Calculated properties

Task: estimate the r²SCAN result for Hf3Ti2In (Cmmm) (pressurized to 1.5 GPa).
Answer: unit cell dimension a 4.328 Å, unit-cell parameter b 13.25 Å, lattice constant c 4.204 Å, ρ_calc 10.28 g cm⁻³, average nearest-neighbor distance ⟨dNN⟩ 2.979 Å and shortest Ti–X distance (X in the first shell) 2.961 Å

Q: What does r²SCAN+rVV10 give for Hf2TiTe6 (R-3)?
A: The unit cell dimension a is 6.777 Å, the lattice constant c is 20.15 Å, the ρ_calc is 7.274 g cm⁻³ and the average nearest-neighbor distance ⟨dNN⟩ is 2.816 Å.

Q: What does r²SCAN give for InNbO4 (Pnc2)?
A: The unit cell dimension a is 5.200 Å, the unit-cell parameter b is 4.831 Å, the lattice constant c is 5.807 Å, the ρ_calc is 6.186 g cm⁻³, the average nearest-neighbor distance ⟨dNN⟩ is 1.941 Å and the shortest O–X distance (X in the first shell) is 1.875 Å.

Q: What does r²SCAN give for K2Li2TiSe4 (C222)?
A: The unit cell dimension a is 6.090 Å, the unit-cell parameter b is 13.27 Å, the lattice constant c is 6.059 Å, the ρ_calc is 3.091 g cm⁻³, the average nearest-neighbor distance ⟨dNN⟩ is 2.671 Å and the shortest K–X distance (X in the first shell) is 3.500 Å.

Task: estimate the r²SCAN result for Cs2Rb2BeAsP (R3m) (+0.75% (0001) biaxial strain).
Answer: unit cell dimension a 5.989 Å, lattice constant c 27.31 Å, ρ_calc 3.239 g cm⁻³, average nearest-neighbor distance ⟨dNN⟩ 2.935 Å, shortest P–X distance (X in the first shell) 1.983 Å and d_max from P to its first coordination shell 1.983 Å

Task: estimate the r²SCAN result for KTl2InBr4 (P2/m) (-1.6% (100) biaxial strain).
Answer: unit cell dimension a 8.298 Å, unit-cell parameter b 4.622 Å, lattice constant c 8.028 Å, ρ_calc 5.023 g cm⁻³, average nearest-neighbor distance ⟨dNN⟩ 3.300 Å and shortest Br–X distance (X in the first shell) 3.282 Å

Q: What does r²SCAN give for ordered Mo0.75W0.25O3 (Cm) (+2.4% (001) biaxial strain)?
A: The unit cell dimension a is 10.96 Å, the unit-cell parameter b is 10.95 Å, the lattice constant c is 3.794 Å, the ρ_calc is 4.837 g cm⁻³, the average nearest-neighbor distance ⟨dNN⟩ is 1.759 Å and the shortest Mo–X distance (X in the first shell) is 1.742 Å.

Q: What does r²SCAN+D3(BJ) give for HfTeSe (C2/m) (-0.75% biaxial strain in the (100) plane)?
A: The unit cell dimension a is 14.52 Å, the unit-cell parameter b is 3.842 Å, the lattice constant c is 6.632 Å, the ρ_calc is 7.622 g cm⁻³, the average nearest-neighbor distance ⟨dNN⟩ is 2.730 Å and the shortest Te–X distance (X in the first shell) is 2.882 Å.

Q: What does r²SCAN give for Mg2Zn3Se4Te (Imm2)?
A: The unit cell dimension a is 4.139 Å, the unit-cell parameter b is 4.158 Å, the lattice constant c is 29.44 Å, the ρ_calc is 4.511 g cm⁻³ and the average nearest-neighbor distance ⟨dNN⟩ is 2.519 Å.

Task: estimate the r²SCAN result for Nb3Ru (Fm-3m).
Answer: unit cell dimension a 6.432 Å, ρ_calc 9.482 g cm⁻³ and average nearest-neighbor distance ⟨dNN⟩ 2.785 Å

Q: What does r²SCAN give for Pd3In (Pm-3m)?
A: The unit cell dimension a is 4.006 Å, the ρ_calc is 11.21 g cm⁻³ and the average nearest-neighbor distance ⟨dNN⟩ is 2.832 Å.

Q: What does r²SCAN+rVV10 give for HgCN2 (P21/c)?
A: The unit cell dimension a is 5.483 Å, the unit-cell parameter b is 6.994 Å, the lattice constant c is 6.723 Å, the ρ_calc is 6.650 g cm⁻³, the average nearest-neighbor distance ⟨dNN⟩ is 1.435 Å and the lattice parameter β (conventional cell) is 111.3 °.
In experiments on it, a = 5.552 Å (diffraction by Liu et al., on the paper's own axes).

Task: estimate the GGA-PBEsol result for Fe2CoPd (C2/m).
Answer: unit cell dimension a 5.181 Å, unit-cell parameter b 7.198 Å, lattice constant c 2.592 Å, ρ_calc 9.518 g cm⁻³, average nearest-neighbor distance ⟨dNN⟩ 2.566 Å and average bond length from Co to its 12 closest atoms 2.576 Å

Q: What does HSE give for ordered ZnS0.8Te0.2 (R3m) (pressurized to 4.5 GPa)?
A: The unit cell dimension a is 3.858 Å, the lattice constant c is 47.46 Å, the ρ_calc is 4.745 g cm⁻³, the average nearest-neighbor distance ⟨dNN⟩ is 2.330 Å, the shortest S–X distance (X in the first shell) is 2.281 Å and the d_max from S to its first coordination shell is 2.339 Å.

Q: What does r²SCAN give for ThO2 (thorium dioxide) (Fm-3m) (pressurized to 9 GPa)?
A: The unit cell dimension a is 5.526 Å, the ρ_calc is 10.39 g cm⁻³, the average nearest-neighbor distance ⟨dNN⟩ is 2.393 Å, the shortest Th–X distance (X in the first shell) is 2.393 Å, the d_max from Th to its first coordination shell is 2.393 Å and the ΔV/V is -4.026 %.
As measured, ThO2 (cubic, Fm-3m) at ambient pressure has a = 5.597 Å. As measured, ThO2 (thorianite, Fm-3m) at ambient pressure has a density of 10.012 g/cm³ (X-ray).

Task: estimate the r²SCAN result for Co2P2O7 (C2/m).
Answer: unit cell dimension a 6.522 Å, unit-cell parameter b 8.347 Å, lattice constant c 4.473 Å, ρ_calc 4.085 g cm⁻³, average nearest-neighbor distance ⟨dNN⟩ 1.625 Å and lattice parameter β (conventional cell) 103.1 °

Task: estimate the r²SCAN result for Ga2Al3P4As (Imm2) (-2.4% biaxial strain in the (010) plane).
Answer: unit cell dimension a 3.802 Å, unit-cell parameter b 3.954 Å, lattice constant c 26.86 Å, ρ_calc 3.447 g cm⁻³, average nearest-neighbor distance ⟨dNN⟩ 2.344 Å and shortest As–X distance (X in the first shell) 2.394 Å

Task: estimate the r²SCAN result for Ge2Si (P-3m1) (-1.5% (0001) biaxial strain).
Answer: unit cell dimension a 3.894 Å, lattice constant c 9.730 Å, ρ_calc 4.506 g cm⁻³, average nearest-neighbor distance ⟨dNN⟩ 2.394 Å, shortest Ge–X distance (X in the first shell) 2.401 Å and d_max from Ge to its first coordination shell 2.443 Å

Task: estimate the r²SCAN result for Sc2Zr2Ag (I4/mmm).
Answer: unit cell dimension a 3.216 Å, lattice constant c 21.37 Å, ρ_calc 5.713 g cm⁻³ and average nearest-neighbor distance ⟨dNN⟩ 3.077 Å

Q: What does HSE give for Pb2Cd2S3Te (Pm)?
A: The unit cell dimension a is 7.429 Å, the unit-cell parameter b is 4.313 Å, the lattice constant c is 7.644 Å, the ρ_calc is 5.858 g cm⁻³, the average nearest-neighbor distance ⟨dNN⟩ is 2.624 Å and the lattice parameter β (conventional cell) is 92.91 °.

Task: estimate the r²SCAN result for Ge5C (I-4m2).
Answer: unit cell dimension a 3.748 Å, lattice constant c 16.10 Å, ρ_calc 5.508 g cm⁻³ and average nearest-neighbor distance ⟨dNN⟩ 2.270 Å

Task: estimate the r²SCAN result for ordered Mg0.8Zn0.2O (R-3m) (-0.8% (0001) biaxial strain).
Answer: unit cell dimension a 2.955 Å, lattice constant c 36.59 Å, ρ_calc 4.367 g cm⁻³, average nearest-neighbor distance ⟨dNN⟩ 2.091 Å, shortest Mg–X distance (X in the first shell) 2.079 Å and d_max from Mg to its first coordination shell 2.094 Å

Q: What does r²SCAN give for ordered In0.5Ga0.5As0.25P0.5Sb0.25 (P2) (-2% (100) biaxial strain)?
A: The unit cell dimension a is 5.990 Å, the unit-cell parameter b is 5.813 Å, the lattice constant c is 5.772 Å, the ρ_calc is 5.186 g cm⁻³, the average nearest-neighbor distance ⟨dNN⟩ is 2.476 Å and the shortest In–X distance (X in the first shell) is 2.556 Å.

Task: estimate the r²SCAN result for CaNiCuSi2 (I-4m2).
Answer: unit cell dimension a 4.014 Å, lattice constant c 9.661 Å, ρ_calc 4.660 g cm⁻³ and average nearest-neighbor distance ⟨dNN⟩ 2.486 Å